Calculated properties

crystal & space group & experimental value & functional & V/N [Å3/atom] \\
\hline
InTlRb$_{2}$Se$_{4}$ & I$\bar{4}$2m & - & r2SCAN meta-GGA & 31.4 \\
Ga$_{5}$V$_{2}$ & P4/mbm & volume 15.47 Å³/atom (diffraction) & r2SCAN meta-GGA & 15.4 \\
Mo$_{2}$NbHg$_{2}$KTe$_{2}$Se$_{4}$ & Cmcm & - & r2SCAN+rVV10 & 24.3 \\
SiTe$_{2}$ & P2$_{1}$/c & - & r2SCAN meta-GGA & 34.2 \\